First-principles data

ordered Ag₂ZnGe₀.₁₂₅Si₀.₈₇₅Se₄ (I-4) / r²SCANh / E_f -0.51 eV/atom
Mg14ZnFeSi8O32 (P-1) / r²SCAN+U / E_f -3.05 eV/atom
La₃Mg₄Si₄ (Immm) / r²SCAN / E_f -0.53 eV/atom
In₂Te₅ (diindium pentatelluride) (Cmcm), non-spin-polarized / r²SCAN+rVV10 / E_f -0.14 eV/atom; vs experiment: In2Te5 (phase not stated): formation enthalpy -175.3 kJ/mol (298.15 K)
Sn5V3O12F (P63/m) / r²SCAN / E_f -1.99 eV/atom
CeB₄ (cerium tetraboride) (P4/mbm) / PBEsol / E_f -0.63 eV/atom
AgFe₈Ga₇Te₈O₄₈ (P312) / HSE06 / E_f -1.31 eV/atom
Sc₂SiO₅ (scandium oxyorthosilicate) (C2/c) / HSE06 / E_f -3.46 eV/atom
Mn₂NF (Cm) / r²SCAN / E_f -1.29 eV/atom
Mg₈Hg₇SnO₁₆ (C2/m) / B3LYP / E_f -1.59 eV/atom
Pb₂₇CoSn₈Te₃₆ (Pm) / r²SCAN+rVV10 / E_f -0.41 eV/atom
Co2Te3O8 (C2/c) / r²SCAN / E_f -1.13 eV/atom; vs experiment: formation enthalpy -1514 kJ/mol (powder, 298.15 K, acid-solution calorimetry in 5 N HCl)
BaSm2W4O16 (C2/c) / HSE06 / E_f -2.66 eV/atom
HfTi₂ (Cmcm), non-spin-polarized / r²SCAN / E_f 0.03 eV/atom
alpha-boron suboxide / r²SCAN+rVV10 / E_f -0.76 eV/atom
Laves phase U2Fe3Ge (P63/mmc) / r²SCAN / E_f -0.15 eV/atom
MnNi₆As (P4/mmm) / r²SCAN / E_f -0.17 eV/atom
Heusler Co₂MnGa / r²SCAN / E_f -0.22 eV/atom; vs experiment: formation enthalpy -0.312 eV/atom (powder, 298 K, high-temperature direct synthesis calorimetry)
LaP₅ (lanthanum pentaphosphide) (P2₁/m) / r²SCAN / E_f -0.69 eV/atom
Hf₄Pt₂In₅ (P2/m) / r²SCAN / E_f -0.56 eV/atom
HgBeSe₂ (I-42d) / r²SCAN+rVV10 / E_f -0.57 eV/atom
CuGeAsS (Pmm2) / r²SCAN / E_f -0.16 eV/atom
CaPtAl₆ (P4/mmm) / r²SCAN / E_f -0.53 eV/atom
Ta₄Ni₃ (P6/mmm) / PBEsol / E_f -0.23 eV/atom
ordered W₀.₅Mo₀.₅Si₂ (P4/mmm) / r²SCAN / E_f -0.39 eV/atom
Ni2PtSi (P4/mbm) / r²SCAN / E_f -0.48 eV/atom
zb-chromium arsenide / r²SCAN+rVV10 / E_f 0.03 eV/atom
Ba₃Mo₂O₉ (R-3c) / HSE06 / E_f -2.57 eV/atom
Ag₃BiTe₄ (C2/m) / r²SCANh / E_f -0.09 eV/atom
Sc₇PI₁₂ (R-3) / r²SCAN+rVV10 / E_f -1.41 eV/atom
BaZn₂Sb₂ (Pnma) / r²SCAN+rVV10 / E_f -0.67 eV/atom
Cs₂MnF₈ (Pnma) / r²SCAN+rVV10 / E_f -2.27 eV/atom